| Formula | Symmetry | Case | Method | Remark | Result | experimental value |
|---|---|---|---|---|---|---|
| La7Se12Y | C2 | - | HSE06 | - | highest phonon frequency at q = 0 for the cell used in the calculation 202.8 cm^-1; mixing energy relative to La2Se3 and Y2Se3 in the Fddd structure -0.468 meV/atom | - |
| As3Be4Cs | P4/mmm | - | LDA | doubtful: it includes the strain energy of another functional's geometry | formation enthalpy -0.26 eV/atom | - |
| MgHfO3 | R-3 | - | MS0 | - | electron band mass 2.11 m0 | - |
| Al2AsP | P3m1 | - | HSE06 | - | V/N 21.7 A^3/atom | - |
| Nb2O5 (niobium pentoxide) | C2/m | uniaxial [100] strain of -0.8% | r²SCAN+rVV10 | doubtful: it relaxed to a cell whose proportions differ from the given one's by over 8% | V/N 16.3 A^3/atom | unstrained Nb2O5 (C2/m): volume = 14.64 Å³/atom (diffraction) |
| BaPdZn2Sn | Imm2 | at 2 GPa | HSE06 | - | electronic DOS in a window of about ±0.2 eV centered on the Fermi energy 0.278 states/eV per atom | - |
| C4Ge3Si | P-43m | - | PBEsol | - | highest phonon frequency at q = 0 for the cell used in the calculation 776.1 cm^-1; mixing energy relative to SiC and GeC in the F-43m structure 4.720 meV/atom | - |
| S4Se4Sn2TiZr | C2/m | - | r²SCAN+D3(BJ)-ATM | - | V/N 24.0 A^3/atom | - |
| As6C6FeMn2 | P-31m | - | HSE06 | - | largest single-site spin moment (m_max) 4.498 Bohr magnetons | - |
| MoV | Cmmm | - | OFR2 | - | V/N 14.2 A^3/atom | - |
| Mo3Co | Pm-3n | - | HSE06 | doubtful | net spin moment 0.71 μB/atom | - |
| rhombohedral lanthanum ferrite | - | +1.2% isotropic strain within the (0001) plane | HSE06 | - | largest single-site spin moment (m_max) 4.197 Bohr magnetons | unstrained LaFeO3 (orthorhombic perovskite, Pnma): ordered moment = 4.4 μB (for Fe, neutron diffraction) |
| Ge5Si | P3m1 | +1.6% uniaxial deformation along [0001], cell otherwise fixed | r²SCAN-L | - | strain energy 0.023 meV/atom; σ_uniaxial (tensile > 0) 2.058 GPa | - |
| GaHg2NaS4 | I-42m | lattice fixed to that of AgHg2GaS4 | PBEsol | without LO-TO splitting | highest phonon wavenumber at q = 0 (without LO–TO splitting) 354 cm^-1 | - |
| SrZnO2 (strontium zinc oxide) | R-3m | at p = 3 GPa | PET-OMAD-S (machine-learned potential) | - | V/N 17.6 A^3/atom | SrZnO2 (Pnma) at ambient pressure: volume = 13.90 Å³/atom (diffraction) |
| Ga2Pd2ScZn | P-3m1 | lattice fixed to that of ScPd2AgGa2 | HSE06 | - | calculated E_g 0.00 eV | - |